First-principles data

AFQMC on the volume (with the RPA's size correction) predicts that tetragonal Ga$_2$GeSe [I$\bar{4}$2d, tetragonal] has a B$_{AFQMC}$ of 69.5 GPa, an AFQMC atomic volume of 23.45 Å^3/atom and an AFQMC volume correction of -1.2 %.
DFT-r2SCAN gives MgTi2Ir3 [P4/mmm] a net magnetic moment μ of 0.00 μB/atom.
DFT-r2SCAN gives trigonal MnFe$_4$Ga [P3m1, trigonal] a mean atomic volume of 12.0 Å^3/atom.
DFT-r2SCAN gives the (0001) surface of PaZn3 [P63/mmc] a work function Φ of 3.82 eV.
r2SCAN+rVV10 gives 3R-CuGaO$_2$ a bulk modulus K of 179 GPa. In the lab, it shows a bulk modulus of 202 GPa (delafossite, powder).
r2SCAN+U predicts that monoclinic Ca$_2$FeRhO$_6$ [P2$_1$/c, monoclinic] has a bulk modulus K of 170 GPa.
derived from r2SCAN and from diffusion Monte Carlo on cohesion (with LDA's fixed nodes) predicts that rhombohedral B$_6$O [R$\bar{3}$m, rhombohedral] has an E$_{coh}$/V (DMC) of 0.865 eV/Å³.
DFT-HSE06 gives rhombohedral La$_3$ScO$_6$ [R$\bar{3}$, rhombohedral] a theoretical lowest direct bandgap of 5.63 eV, a mass density of 5.64 g/cm³ and an energy relative to competing phases of 32 meV/atom.
r2SCAN+U gives monoclinic Y$_2$VO$_5$ [C2/c, monoclinic] a mean atomic volume of 14.0 Å^3/atom.
AFQMC on cohesion (with the RPA's size correction) predicts that hexagonal KMgP [P6$_3$/mmc, hexagonal] has an atomisation energy per atom calculated with AFQMC of 2.62 eV atom⁻¹ and a fraction of the cohesive energy due to electron correlation of 43 %.
QSGW with the vertex predicts that LiBC [P63/mmc] has an E$_g$ (QSGW with vertex corrections) of 1.87 eV and a smallest direct gap in vertex-corrected quasiparticle self-consistent GW of 2.19 eV.
DFT-r2SCAN gives tetragonal LiHgPS$_4$ [I$\bar{4}$, tetragonal] a bulk modulus K of 29 GPa.
DFT-r2SCAN predicts that a (100)-oriented surface of tetragonal ZnIn$_2$SnP$_4$ [I$\bar{4}$, tetragonal] has a surface energy γ of 0.90 J m-2.
DFT-r2SCAN gives Mg15Si [P-6m2] an exothermicity of the N$_2$ uptake reaction of 4.87 eV per molecule and a gravimetric N$_2$ uptake in the first step of 7.1 %.
r2SCAN+DMFT at 600 K with a fixed double counting, paramagnetic predicts that orthorhombic TiNiGe [Pnma, orthorhombic] has a DMFT spectral gap in the paramagnetic state of 0.0 eV, a maximum root-mean-square z component of the instantaneous local moment in DMFT of 1.59 Bohr magnetons and a largest screened local moment along one axis from paramagnetic DMFT of 0.00 Bohr magnetons.
r2SCAN+U gives monoclinic Bi$_5$V$_2$O$_{12}$ [C2, monoclinic] a ΔE$_f$ of -1.72 eV atom⁻¹.
r2SCAN+U predicts that monoclinic Na$_2$Ni$_3$(PO$_4$)$_2$(OH)$_2$ [C2/m, monoclinic] has a shear modulus of 44 GPa and a Young's modulus of 115 GPa.
DFT-r2SCAN predicts that a (212)-oriented surface of α-Nb$_2$C [Pnma, orthorhombic] has a surface energy γ of 3.06 J m-2.
DFT-r2SCAN gives the (20-21) surface of Ni3Si [P63/mmc] (no spin) a work function Φ of 4.94 eV.
DFT-r2SCAN gives a (331)-oriented surface of cubic KSrCeSbO$_6$ [F$\bar{4}$3m, cubic] (remark: may be polar) a surface energy γ of 1.44 J m-2.
DFT-r2SCAN gives a (112)-oriented surface of tetragonal TiCu$_2$P [I4$_1$/amd, tetragonal] a work function Φ of 4.29 eV.
DFT-r2SCAN predicts that YSc5N6 [C2/m] has a shear modulus of 156 GPa and a Young's modulus of 373 GPa.
r2SCAN+rVV10 gives a (021)-oriented surface of orthorhombic Al$_4$CO$_4$ [Cmc2$_1$, orthorhombic] (remark: may be polar) a surface energy γ of 2.03 J m-2.
DFT-r2SCAN gives the (411) surface of MoPd8 [I4/mmm] a work function Φ of 4.84 eV.
DFT-r2SCAN predicts that hexagonal TmMnGe [P$\bar{6}$2m, hexagonal] (remark: 4f moments left out) has a maximum local moment m$_{max}$ of 3.75 Bohr magnetons, a saturation magnetization of 0.00 T, a spin polarization ratio at the Fermi energy (absolute value) of 0.00 % and an energy by which FM order is favored over the best competing order of -17 meV per magnetic atom.
r2SCAN+U predicts that monoclinic MgCoGe$_2$O$_6$ [C2/c, monoclinic] has a net magnetic moment μ of 0.00 μB/atom.
DFT-r2SCAN gives a (100)-oriented surface of orthorhombic Al$_2$IrO$_6$ [Pnnm, orthorhombic] a surface energy γ of 0.97 J m-2.
DFT-HSE06 gives orthorhombic NaCuS$_2$ [Cccm, orthorhombic] a theoretical band gap E$_g$ of 1.00 eV.
r2SCAN+U predicts that β-Ni$_2$P$_2$O$_7$ has a theoretical lowest direct bandgap of 4.10 eV.
optB86b-vdW predicts that monoclinic Cu$_2$Te$_3$ [C2/m, monoclinic] has a mass density of 7.33 g/cm³, an energy relative to competing phases of 34 meV/atom and a total density of states (TDOS) at E$_F$ of 0.41 per eV per atom.
DFT-HSE06 predicts that CuGa2AsTe2 [I-4m2] has a K$_{HSE06}$ of 58.4 GPa, a HSE06 shear modulus G of 32 GPa and an elastic modulus E at the HSE06 level of 81 GPa.
DFT-r2SCAN predicts that ZnMo2O4 [Ima2] has a theoretical band gap E$_g$ of 0.00 eV.